{"compound": "SnIBr2", "space_group": "No. 12", "method": "CAM-B3LYP", "calculated smallest direct gap [eV]": 5.613}
{"compound": "LiRb2I3Br6", "space_group": "No. 12", "method": "PBEsol+D3(BJ)", "remark": "doubtful: it relaxed to a cell whose proportions differ from the given one's by over 8%", "calculated smallest direct gap [eV]": 1.155}
{"compound": "PbTl2Br4", "space_group": "No. 12", "system": "-3.6% uniaxial strain along [100]", "method": "HSE06", "remark": "doubtful: the cell may not be fully relaxed", "calculated smallest direct gap [eV]": 2.902, "uniaxial stress, positive in tension [GPa]": -0.247}
{"compound": "CuNaBrI", "space_group": "No. 156", "method": "PBEsol", "calculated smallest direct gap [eV]": 1.345}
{"compound": "InCs2H5", "space_group": "No. 123", "method": "PBEsol", "calculated smallest direct gap [eV]": 1.940}
{"compound": "Zn7PbO8", "space_group": "No. 156", "system": "+3% biaxial strain in the (0001) plane", "method": "LAK", "calculated smallest direct gap [eV]": 2.493}
{"compound": "RuAsSe", "space_group": "No. 4", "system": "+3% biaxial strain in the (001) plane, other dimensions held", "method": "HSE06", "calculated smallest direct gap [eV]": 1.803, "energy relative to the unstrained cell [meV/atom]": 35.42, "mean in-plane stress, positive in tension [GPa]": 10.27}
{"compound": "B7N3P3As", "space_group": "No. 44", "system": "at 4 GPa", "method": "HSE06", "calculated smallest direct gap [eV]": 1.085}
{"compound": "C7H8O2Se", "space_group": "No. 2", "method": "HSE06+D3", "calculated smallest direct gap [eV]": 3.493}
{"compound": "SnIn2PbO6", "space_group": "No. 148", "system": "at 3 GPa", "method": "r2SCANh", "calculated smallest direct gap [eV]": 3.056}
{"compound": "ordered Ba0.25Ca0.75O", "space_group": "No. 65", "system": "at 1.5 GPa", "method": "HSE12s", "calculated smallest direct gap [eV]": 4.589}
{"compound": "RbAu2As", "space_group": "Cmcm", "system": "on the lattice of CsAu2As", "method": "HSE06", "calculated smallest direct gap [eV]": 1.767}
{"compound": "Ca2SnO4", "space_group": "Pbam", "system": "+3% biaxial strain in the (010) plane", "method": "PBEsol", "calculated smallest direct gap [eV]": 2.604, "lab value": "unstrained Ca2SnO4 (Pbam): band gap = 5.05 eV"}
{"compound": "ε-FeSi", "space_group": "P213", "method": "HSE06", "calculated smallest direct gap [eV]": 1.516, "shear modulus (Hill average) [GPa]": 185.9, "Young's modulus (Hill average) [GPa]": 449.6, "elastic constant C11 [GPa]": 481.0, "elastic constant C12 [GPa]": 146.4, "elastic constant C44 [GPa]": 199.4, "lab value": "smallest direct gap = 0.08 eV (single crystal, 4.2 K, infrared reflectivity and THz spectroscopy), shear modulus = 116.5 GPa (ultrasonic interferometry with synchrotron X-rays), Young's modulus = 310 GPa, C11 = 316.7 GPa (single crystal, 300 K), C12 = 112.9 GPa (single crystal, 292.8 K, ultrasonic pulse-echo), C44 = 125.2 GPa (single crystal, 300 K)"}
{"compound": "3R-MoSe2", "space_group": "No. 160", "system": "-1% uniaxial strain along [0001]", "method": "HLE17", "calculated smallest direct gap [eV]": 1.423, "lab value": "unstrained MoSe2 (P63/mmc): smallest direct gap = 1.55 eV (single crystal, 300 K, A exciton transition energy, exciton binding not added, piezoreflectance)"}
{"compound": "Ruddlesden-Popper Sr2TiO4", "space_group": "I4/mmm", "system": "+4.5% uniaxial strain along [110]", "method": "PBEsol+U", "calculated smallest direct gap [eV]": 2.369}
{"compound": "PtSn2S4Se2", "space_group": "No. 12", "method": "HSE06+D3(BJ)", "calculated smallest direct gap [eV]": 1.914}
{"compound": "BClBrI", "space_group": "No. 11", "system": "-1% biaxial strain in the (010) plane", "method": "LDA", "calculated smallest direct gap [eV]": 3.391}
{"compound": "TiMg2O4", "space_group": "No. 74", "system": "at 4 GPa", "method": "HSE12", "calculated smallest direct gap [eV]": 5.721}
{"compound": "ZnCuAgSiSe4", "space_group": "No. 82", "method": "SCAN0", "calculated smallest direct gap [eV]": 2.264, "median energy of the optical transitions [eV]": 6.835}
{"compound": "C12H8N2O4", "space_group": "P-1", "method": "HSEsol", "calculated smallest direct gap [eV]": 3.567}
{"compound": "V2AuCuAg4Te8", "space_group": "No. 119", "method": "PBE0", "calculated smallest direct gap [eV]": 1.987}
{"compound": "TeI4", "space_group": "I41/amd", "system": "-1.2% biaxial strain in the (001) plane", "method": "HSEsol", "remark": "doubtful: the step to a band edge, which was taken from another method's bands, may not hold here", "calculated smallest direct gap [eV]": 2.461}
{"compound": "Na2CN2", "space_group": "C2/m", "method": "HSE06", "calculated smallest direct gap [eV]": 4.478}